Simulation summary

[GGA-PBEsol] wurtzite SiGe [P63mc]: V/N = 21.4 A^3/atom
[GGA-PBE] ferroelectric LiTaO3 [R3c], neutral Li-on-Ta antisite, 40-atom cell, from the pure elements: defect formation enthalpy ΔH_f = 12.60 eV
[GGA-PBE] YTaO₄ [P2₁]: CBM effective mass = 1.41 m₀
[HSE] (110)-oriented rock-salt SnSe surface, 10.6 Å film: calculated energy gap = 0.00 eV [experiment: bulk SnSe (orthorhombic Pnma layered): band gap 0.86 eV (300 K, earlier reports)]